Computed values

At the r2SCAN level, Th₂Pd (I4/mcm) (remark: without LO-TO splitting) shows an ω_max(Γ) of 134 1/cm.

When unstrained SiC (51-layer polytype, R3m) is measured, the volume is 10.34 Å³/atom (diffraction). According to PET-OMat-S (machine-learned potential), SiC (Imm2) (-1.5% biaxial strain in the (001) plane) has a volume of 10.8 Å³/atom.

According to PBEsol, Al₃As₂Sb (Cm) has a hole eff. mass (directional harmonic avg.) of 0.216 m0.

At the PBE0@PBE level, ZnWO4 (P2/c) (-1% biaxial strain in the (100) plane) shows a computed E_gap of 5.38 eV.

According to PBEsol, LaBiFe₂O₆ (R32) (at 7.5 GPa) (remark: doubtful) has a mean density of states in a window of roughly ±0.2 eV centred on E_F of 0.600 states/eV per atom and a spin polarisation near the Fermi level of -60.00 %.

At the PET-OMat-S (machine-learned potential) level, ordered Zr₀.₅Ti₀.₅Si (Pmmm) shows a G_H of 34.13 GPa, an isotropic Young's modulus in the Voigt–Reuss–Hill (VRH) scheme of 93.15 GPa, a Poisson's ratio ν_H in the Hill approximation of 0.365, a longitudinal sound velocity v_l (polycrystalline) of 5.707 km s⁻¹, a polycrystalline transverse sound velocity of 2.634 km s⁻¹ and a θ_D^el of 347.2 K.

According to Stillinger-Weber (force field), ordered Hg₀.₅Zn₀.₅Te (R3m) (sheared by +3% between the [11̄00] and [0001] axes) has an elastic strain energy of 1.233 meV atom⁻¹ and a stress in shear of 0.430 GPa.

According to r²SCAN+SOC, wurtzite MgTe (P63mc) (+1.5% biaxial strain in the (10-10) plane) has a conduction-band effective mass of 0.19 m0.